Simulation summary

C6 Cl4 O2 (P2_1/c), pressurized to 4.5 GPa
functional: rVV10
volume per atom: 13.9 Å3/atom
experiment: C6 Cl4 O2 (P21/c) at ambient pressure: volume 16.71 Å³/atom (123 K, diffraction)